{"formula": "Ti2Zr3Zn", "sg": "P4/mmm, no. 123", "xc": "PBEsol", "elastic constant C33 [GPa]": 125.8, "elastic constant C44 [GPa]": 58.60, "Drude plasma energy (mean over directions) [eV]": 3.927, "Drude plasma energy (in the basal plane) [eV]": 4.296, "Drude plasma energy (along c) [eV]": 3.059, "resistivity times mean free path, ρλ (mean over directions) [10⁻¹⁶ Ω m²]": 9.804}
{"formula": "alpha-SnSe", "sg": "Pnma, no. 62", "case": "+0.8% axial strain in the [100] direction", "xc": "rVV10", "volume [Å³ per atom]": 29, "measured": "unstrained SnSe (Fm-3m): volume 27.27 Å³/atom (diffraction)"}
{"formula": "InY3S6", "sg": "R3, no. 146", "xc": "MACE-MPA-0 (machine-learned potential)", "energy of formation [eV per atom]": -1.7}
{"formula": "ZnGeN2", "sg": "R-3m", "xc": "PBEsol", "volume [Å³ per atom]": 9, "measured": "ZnGeN2 (Pna21): volume 11.40 Å³/atom (diffraction)"}
{"formula": "Zn2Cd2MgS5", "sg": "Imm2, no. 44", "case": "+1% biaxial strain parallel to (001)", "xc": "PBEsol", "theoretical smallest direct gap [eV]": 1.629}
{"formula": "MgSiO3", "sg": "Ibam, no. 72", "xc": "GW (G0W0@r²SCAN)", "theoretical smallest direct gap [eV]": 7.822, "measured": "MgSiO3 (enstatite, Pbca): band gap 8.8 eV (300 K, normal-incidence specular reflectance)"}
{"formula": "Ag2RhZr", "sg": "I4/mmm, no. 139", "xc": "HSE06", "energy of formation [eV per atom]": -0.4}
{"formula": "ZnAg2GeS4", "sg": "I-42m, no. 121", "xc": "PET-OMat-S (machine-learned potential)", "lowest optical phonon at the zone centre (negative if imaginary) [cm⁻¹]": 49.08}
{"formula": "ZrHfS3Te", "sg": "P3m1, no. 156", "case": "-0.75% biaxial strain parallel to (0001)", "xc": "rVV10", "volume [Å³ per atom]": 25}
{"formula": "Ag2Ba2S2Se", "sg": "C2/m, no. 12", "case": "+1.5% biaxial strain parallel to (001)", "xc": "LDA", "volume [Å³ per atom]": 27}
{"formula": "SbO2At", "sg": "Cmcm, no. 63", "case": "+2% biaxial strain parallel to (001)", "xc": "r²SCAN+D3(BJ)", "lattice constant a [Å]": 3.904, "lattice constant b [Å]": 21.55, "lattice constant c [Å]": 3.954, "density [g/cm³]": 7.265, "mean distance to the nearest neighbour [Å]": 2.315, "shortest distance from Sb to its first shell of neighbours [Å]": 1.974}
{"formula": "AlAuHf", "sg": "P63/mmc, no. 194", "xc": "HSE12", "bulk modulus [GPa]": 145}